DFT results

SCAN+rVV10 run on cubic BiVO3 (#221) (remark: not the ground state) finished: average volume per atom = 11.7 Å³ per atom
HSE06 run on monoclinic Ni3Ru4Rh (#10) finished: θD^el = 518.2 K
r2SCAN run on trigonal ordered Sc4.5Al1.5N (#164), at 12 GPa (remark: doubtful: the average over energy may be far from the value at the Fermi level itself, and can even change the other way) finished: electronic density of states near the Fermi level (within about 0.4 eV) = 0.702 states/eV per atom
HSE06 run on rhombohedral SnMnTl4F12 (#166) finished: magnetization M = 0.17 Bohr magnetons per atom
PBEsol run on orthorhombic bismuth telluride (#43), +2% biaxial strain in the (100) plane, other dimensions held finished: elastic strain energy = 4.289 meV/atom, average of the two in-plane principal stresses (tension taken as positive) = 0.955 GPa
LDA+SOC run on Xe (R-3m), at 4 GPa finished: calculated Eg^dir = 5.528 eV; vs expt.: Xe (Fm-3m) at ambient pressure: band gap 9.3 eV (exciton series limit in absorption and reflection)
HSE06 run on Cs3TiF6 (I4/mmm) finished: magnetization M = 0.10 Bohr magnetons per atom
PET-MAD-S 1.6 (machine-learned potential) run on tetragonal GaHg2AgS4 (#121) finished: bulk modulus K = 58 GPa